First-principles data

Ca2Rh3Zn(10-11) surface (space group R-3m, #166) by r²SCAN → workfunction 2.7 eV
ZrHg (space group P4/mmm, #123) by r²SCAN → mean atomic volume 21 Å³/atom; vs measured: volume 20.65 Å³/atom (diffraction)
Pd5InAs (space group P4/mmm) by r²SCAN → calculated bandgap 0.0 eV
In7RhAs8S32 (space group I-4, #82) by r2SCAN+rVV10 → heat of formation -0.3 eV per atom
TaS5 (space group P21/m, #11) by r2SCAN+rVV10 → mean atomic volume 21 Å³/atom
Hf3TcIn2 (space group P4/mmm) by r²SCAN → net magnetic moment μ 0.0 μB per atom
NiIr3 (space group I4/mmm, #139), dilute-limit Yb incorporation by r²SCAN → solution energy of Yb relative to its pure element -0.05 eV, ΔH_sol(Yb) at saturation 2.13 eV, Yb impurity relaxation volume Ω_rel 7.4 Å^3
HgZn15Ga8O16N8 (space group P1, #1) by B3LYP → calculated electronic band gap Eg with SOC included 2.61 eV, volumetric mass density 5.92 g/cm3, energy relative to competing phases 73 meV atom⁻¹
BaCu2S2 (space group I4/mmm, #139) by r2SCAN+rVV10 → heat of formation -1.1 eV per atom
ScInTe3 (space group Cmc21, #36) by HSE06+D3 → calculated bandgap 1.0 eV
Ba7B4Se13 (space group C2/c, #15) by HSE06 → calculated smallest direct band-gap energy Eg,dir 2.93 eV, calculated electronic band gap Eg with SOC included 2.80 eV
Ga4Sb2O9 (space group Pbam, #55) by r²SCAN → volumetric mass density 5.77 g/cm3, energy relative to competing phases -2 meV atom⁻¹, atomization energy per atom 4.66 eV per atom
Zn2Ni3SbO8(01-12) surface (space group R-3m, #166) by r²SCAN → H adsorption energy (r2SCAN) -1.23 eV
Y4SeS3 (space group P63/mmc, #194) by r²SCAN → volumetric mass density 5.04 g/cm3, energy relative to competing phases -2 meV atom⁻¹, atomization energy per atom 5.69 eV per atom, DOS at the Fermi level 0.36 per eV per atom
SrZrSe3 (space group Pnma), neutral Zr vacancy by r2SCAN+rVV10 → total magnetic moment change ΔM upon vacancy formation 0.00 μ_B
Mg2SnSiAs4 (space group I-4, #82) by HSE06 with spin-orbit coupling where it matters, at 300 K → HSE06 density-of-states hole mass mdh 0.59 m0
η-Ti3Cu3O by r²SCAN → rigidity modulus 82 GPa, Young's modulus 212 GPa
VPd (space group P4/mmm, #123) by PBEsol → heat of formation -0.2 eV per atom
cubic lanthanum titanium trioxide(210) surface (space group Pm-3m, #221) by r2SCAN+rVV10 → surface formation energy 1.6 J m⁻²
Bi3SbTe6(10-17) surface (space group R3m, #160) by r2SCAN+rVV10 → surface formation energy 0.4 J m⁻²
YPd2Ga(101) surface (space group Pnma, #62) by RPBE (remark: on (101), with the saddle 0.50 eV below the gas) → activation barrier Ea for dissociating gaseous H2S on the surface, calculated with the RPBE functional 0.00 eV
UFeZn2 (space group P21/m, #11) by r²SCAN → heat of formation -0.1 eV per atom
PmAg4Cd(210) surface (space group F-43m, #216) by r²SCAN → surface formation energy 1.1 J m⁻²
SrP3 (space group C2/m, #12), neutral Sr vacancy, Sr-rich by r²SCAN → defect formation energy 3.9 eV